Computed values

According to DFT (PBEsol), rhombohedral Sc₂SiTe [R3m] (remark: without LO-TO splitting) has a top optical phonon of 315 cm-1.
According to rVV10, monoclinic BF₂ [P2₁/c] (at 1 GPa) (remark: without LO-TO splitting) has a top optical phonon of 1366 cm-1.
According to hybrid DFT (HSE06), rhombohedral HgGa₄P₄Se [R3m] (biaxially strained by +1.5% in the (0001) plane) (remark: without LO-TO splitting) has a top optical phonon of 377 cm-1.
According to PET-OMat-S (machine-learned potential), IrAgCu2Al4 [P3m1] (remark: without LO-TO splitting) has a top optical phonon of 351 cm-1.
When BP (zinc blende, F-43m) is measured, the highest zone-centre phonon is 794 cm⁻¹ (300 K, Raman scattering). At the DFT (PBEsol) level, wurtzite boron phosphide (remark: without LO-TO splitting) shows a top optical phonon of 808 cm-1.
At the SevenNet-l3i5 (machine-learned potential) level, Cd2OTe [Pnma] (remark: without LO-TO splitting) shows a top optical phonon of 372 cm-1.
At the hybrid DFT (HSE06) level, orthorhombic ordered Mg₀.₅Cd₀.₅Se₀.₅S₀.₅ [Pmm2] (biaxially strained by -0.75% in the (001) plane) (remark: without LO-TO splitting) shows a top optical phonon of 278 cm-1.
At the hybrid DFT (HSE06) level, HfRu2Si2 [I4/mmm] (remark: without LO-TO splitting) shows a top optical phonon of 522 cm-1.
At the GAM level, tetragonal Ga₂SbS₄ [I4/m] (remark: without LO-TO splitting) shows a top optical phonon of 369 cm-1.
At the DFT (PBEsol) level, tetragonal TiRh₄Al₃ [I4/mmm] (remark: without LO-TO splitting) shows a top optical phonon of 373 cm-1.
At the HSE06+D3(BJ) level, hexagonal ordered In₀.₂₅Al₀.₇₅Te [P6₃mc] (remark: without LO-TO splitting) shows a top optical phonon of 453 cm-1.
According to DFT (r2SCAN), rhombohedral Al₂B₃N₅ [R3m] (at 20 GPa) (remark: without LO-TO splitting) has a top optical phonon of 1288 cm-1.
When unstrained Mg2GeO4 (Fd-3m) is measured, the highest zone-centre phonon is 777 cm⁻¹ (powder, Raman). At the BLYP level, spinel magnesium orthogermanate ([001] axis strained by +3%, remaining dimensions unchanged) (remark: without LO-TO splitting) shows a top optical phonon of 674 cm-1.
At the HISS level, tetragonal AlYSn₂ [I4/mmm] (remark: without LO-TO splitting) shows a top optical phonon of 233 cm-1.
At the DFT (r2SCAN) level, tetragonal LaHg₃Al [I4mm] (fixed LaZn₃Al cell) (remark: without LO-TO splitting) shows a top optical phonon of 425 cm-1.
According to hybrid DFT (HSE06), tetragonal ordered LiIn₀.₅Ga₀.₅O₂ [I-4] (at 3 GPa) (remark: without LO-TO splitting) has a top optical phonon of 686 cm-1.